DFT results

At the r2SCAN level, cadmium dichloride (CdCl2) [R-3m] shows a calculated band gap of 4.2 eV. When CdCl2 (R-3m) is measured, the band gap is 6.4 eV (single crystal, near-normal-incidence reflectance).
At the HISS level, SrHI3O9 [P2_1/c] (on the r2SCAN structure) shows a calculated band gap of 5.2 eV.
According to r²SCAN+D4, Pb7O7BBr3 [C2/c] has a calculated band gap of 2.3 eV.
At the r²SCAN+rVV10 level, marcasite-type RuSb2 [Pnnm] shows a longitudinal speed of sound of 5.29 km/s, a transverse speed of sound of 3.17 km/s and a Debye temperature of 373 K. Experimentally, it has a Debye temperature of 359 K (single crystal, calorimetric, specific heat).